When Pd2Co3Fe3 (P4mm) is calculated with TM, the calculated band gap is 0.00 eV.
When Pb2TiO4 (I4/mmm) (at 6 GPa) is calculated with LDA+U, the calculated band gap is 1.57 eV.
We ran HSE06 on ZrRuN2 (C2/m) and found that its calculated band gap is 1.46 eV.
We ran r2SCAN+rVV10 on chromium thiobromide (CrSBr) (C2/m) and found that its calculated band gap is 1.25 eV. Measurements on CrSBr (Pmmn) find an optical gap of 1.34 eV (295 K, exciton resonance from polarised reflectance).
When Bi2BaSe6 (P-31m) is calculated with r²SCAN, the calculated band gap is 0.00 eV.
We ran PBEsol+DMFT on Ga2ZnIr2Co2Ni (P4mm) and found that its calculated band gap is 0.00 eV.
We ran HSE06 on Cu3Al3SeS5 (P31m) (in the Sc3Cu3SeS5 lattice) and found that its calculated band gap is 1.99 eV.
When VSSe (P63mc) is calculated with HSE06 (remark: not the ground state; doubtful), the calculated band gap is 0.00 eV.
We ran MGGAC on BiCu2Ba2As (P-6m2) (pressure: 0.5 GPa) and found that its calculated band gap is 0.00 eV.
When molysite (FeCl3) (R-3) is calculated with HSEsol (remark: not the ground state), the calculated band gap is 2.62 eV.
When Cu2SiSe3 (Cm) (ordered, space group Imm2) is calculated with HSE06, the calculated band gap is 0.59 eV.
We ran sX-LDA on Nb (Im-3m) and found that its calculated band gap is 0.00 eV. Measurements on it find a band gap of 0 eV (a metal, no gap).